Q: What does PET-OMAD-S (machine-learned potential) give for cubic InB3P4 (space group P-43m) (remark: without LO-TO splitting)?
A: The ω_max(Γ) is 656 cm-1.

Task: estimate the DFT (PBEsol) result for GeSi3 (space group R3m) (-1.2% biaxial strain in the (0001) plane) (remark: without LO-TO splitting).
Answer: ω_max(Γ) 503 cm-1
As measured, Si0.75Ge0.25 (diamond-type random alloy, Fd-3m) has a highest zone-centre phonon of 502 cm⁻¹ (film, 300 K, Raman scattering).

Task: estimate the PET-OMat-S (machine-learned potential) result for orthorhombic ScInGaN3 (space group Imm2) (remark: without LO-TO splitting).
Answer: ω_max(Γ) 616 cm-1

Q: What does GFN1-xTB (tight binding) give for tetragonal Si2CGe (space group I-42d) ((001)-plane biaxial strain: +2%) (remark: without LO-TO splitting)?
A: The ω_max(Γ) is 533 cm-1.

Task: estimate the CHGNet 0.3.0 (machine-learned potential) result for MnAu2 (space group I4/mmm) (remark: without LO-TO splitting).
Answer: ω_max(Γ) 130 cm-1

Task: estimate the GFN1-xTB (tight binding) result for trigonal Ge5Si (space group P-3m1) (-3% equibiaxial strain in (0001), other strain components zero) (remark: without LO-TO splitting).
Answer: ω_max(Γ) 357 cm-1

Q: What does PET-OMat-S (machine-learned potential) give for cubic NiPtCu6 (space group Fm-3m) (remark: without LO-TO splitting)?
A: The ω_max(Γ) is 259 cm-1.

Q: What does SevenNet-0 (machine-learned potential) give for trigonal Sn3Se2Te (space group P-3m1) ((0001)-plane biaxial strain: -1.5%) (remark: without LO-TO splitting)?
A: The ω_max(Γ) is 162 cm-1.

Task: estimate the SevenNet-l3i5 (machine-learned potential) result for monoclinic Ti7NiSi8 (space group Cm) (remark: without LO-TO splitting).
Answer: ω_max(Γ) 466 cm-1

Task: estimate the CHGNet 0.3.0 (machine-learned potential) result for rhombohedral SnCdZn4O6 (space group R3) (remark: without LO-TO splitting).
Answer: ω_max(Γ) 484 cm-1

Q: What does PET-OMat-S (machine-learned potential) give for tetragonal BaLi2Se2 (space group I4/mmm) (remark: without LO-TO splitting)?
A: The ω_max(Γ) is 379 cm-1.

Q: What does DFT-LDA give for EuGe2-type CaSi2 (space group P-3m1) (remark: without LO-TO splitting)?
A: The ω_max(Γ) is 440 cm-1.
When CaSi2 (layered Zintl phase, R-3m) is measured, the highest zone-centre phonon is 415 cm⁻¹ (powder, Raman spectroscopy).